compound	symmetry	system	functional	remark	result	experimental value
La-Sc compound LaSc	P4/mmm, #123	-	r²SCAN	doubtful: the cell and its end members may not have kept one structure	ΔH_mix from the Fm-3m end members La and Sc 10.12 meV per atom	-
WGeSi (110) surface	I4mm, #107	11.5 Å thin film	PBE	-	N(E) within ~0.2 eV of EF 0.615 states/eV per atom	-
α-MoO3	-	2D sheet, 2-layer stack	HSE06@PBE	-	ionization energy 9.56 eV	MoO3 (Pnma): ionisation energy = 9.5 eV
copper indium aluminum oxide Cu3In2AlO6	C2/m, #12	-	MACE-MPA-0 (machine-learned potential)	-	frequency of the lowest Γ-point optical mode (negative values denote imaginary frequencies) 60.10 cm-1	-
beta-FeB (010) surface	Pnma, #62	4.4 Å thin film	PBE	-	surface energy σ 3.08 J/m2	-
silver indium telluride AgInTe2	R3m, #160	(11-20) surface, 9.2 Å thin film	PW91	doubtful: it includes the strain energy of another functional's geometry	surface energy σ 0.15 J/m2	-
scandium oxide Sc2O3	P-3m1, #164	(0001) surface, 11.1 Å thin film	PBEsol	-	surface energy σ 0.62 J/m2	-
BiIn3O6	R3	neutral In vacancy (site 1 of 3), 30-atom cell	HSEsol	-	calculated maximum gap around the Fermi energy 0.597 eV; calculated E_LUMO − E_HOMO 0.000 eV; total spin moment per cell 1 Bohr magnetons; largest local magnetic moment (spin contribution) 0.142 Bohr magnetons	-
Al5As4Sb (11-20) surface	R3m, #160	6.1 Å thin film	PBEsol	-	surface energy σ 0.77 J/m2	-
BiSb7S6Se6	-	2D sheet	rVV10	doubtful	ionization energy 5.41 eV	-
Si6As5P	-	sheet	r2SCAN+D3(BJ)	doubtful	ionization energy 5.64 eV	-
MgZn3Ge4O12	C2, #5	-	MACE-MPA-0 (machine-learned potential)	-	polycrystalline transverse sound velocity 2.708 km s⁻¹; ΘD (elastic) 389.6 K	-
indium aluminum phosphide InAlP2	R3m, #160	-	r²SCAN	-	lattice parameter a 4.021 Å; c 39.52 Å; theoretical density 3.668 g/cc; avg. NN distance rNN 2.427 Å; smallest interatomic separation 2.356 Å	-
Ga3Al2As4Sb	R3m, #160	-	PBEsol	-	ΔHf -0.29 eV per atom	-
L10 FePt	-	-	PBE	-	magnetic moment 1.60 μB per atom	net moment = 1.7 μB/atom
iridium oxide IrO2	P42/mnm, #136	(100) surface, 11.2 Å thin film	vdW-DF-cx	-	vacuum work function 6.17 eV	-
ZrSiC2	P63mc	-	HSE06	-	calculated maximum gap around the Fermi energy 1.249 eV; calculated E_LUMO − E_HOMO 1.249 eV	-
tin germanide SnGe3	Pmn21, #31	-	PBEsol	doubtful: it includes the strain energy of another functional's geometry	ΔHf 0.06 eV per atom	-
W3TeS5	-	sheet	PBEsol	doubtful	ionization energy 5.79 eV	-
zircon-type ScPO4	I41/amd	(110) surface, 9.4 Å film	PW91	-	ionization energy 7.90 eV	-
MoFeGa	I4mm	-	PBEsol	doubtful	calculated bandgap energy 0.00 eV	-
zincblende SnGe (110) surface	-	hydrogen-terminated film, 6.5 Å thick	PBEsol	-	surface formation energy with respect to the bulk and H2 molecules 0.398 J/m2	-
hafnium zirconium carbide Hf2ZrC3	Immm, #71	(001) surface, 19.6 Å thin film	PBE	doubtful: it includes the strain energy of another functional's geometry	surface energy σ 3.62 J/m2	-
GdVO4	I41/amd	(110) surface, 7.7 Å film	LAK	-	calculated bandgap energy 3.06 eV	-
epsilon-Ti2N	P42/mnm	-	r²SCAN	-	lattice parameter a 4.943 Å; c 3.028 Å	a = 4.946, c = 3.03 Å (β, TiO2 type)
zirconium titanium silicide ZrTiSi4	F222, #22	(110) surface, 4.2 Å thin film	r²SCAN	doubtful: it includes the strain energy of another functional's geometry	surface energy σ 1.78 J/m2	-
cesium platinum carbide Cs2PtC2	P-3m1, #164	(11-20) surface, 11.5 Å thin film	PBE	-	ionization energy 1.86 eV	-
Li2TaSbO6	R3	neutral Li interstitial, 40-atom cell, from the pure elements	MACE-MPA-0 (machine-learned potential)	-	defect formation energy -1.09 eV	-
magnesium aluminum indium sulfide Mg2AlIn3S8	R-3m, #166	-	HSE06	doubtful: it includes the strain energy of another functional's geometry	mixing enthalpy with respect to Fd-3m MgIn2S4 and Fd-3m MgAl2S4 14.19 meV per atom	-
niobium molybdenum selenide NbMoSe4	P-6m2, #187	neutral missing Mo atom (v_{Mo}), vs. pure elements, 24 atoms/cell	LDA	doubtful: it includes the strain energy of another functional's geometry	defect formation energy 5.35 eV	-
Cs2Y2Hg2Se5S	Amm2, #38	-	MACE-MPA-0 (machine-learned potential)	-	Hill-averaged shear modulus GH 14.33 GPa; E_VRH 35.82 GPa; max. Γ phonon freq. (computed cell) 217.9 cm-1; mixing enthalpy with respect to Cmcm CsYHgSe3 and Cmcm CsYHgS3 6.261 meV per atom; Poisson's ratio (Voigt–Reuss–Hill average) 0.250; polycrystalline P-wave velocity 2.809 km s⁻¹	-
cesium potassium sulfide CsKS	F-43m, #216	(110) surface, 10.9 Å thin film	r²SCAN	-	electron affinity χ 1.02 eV	-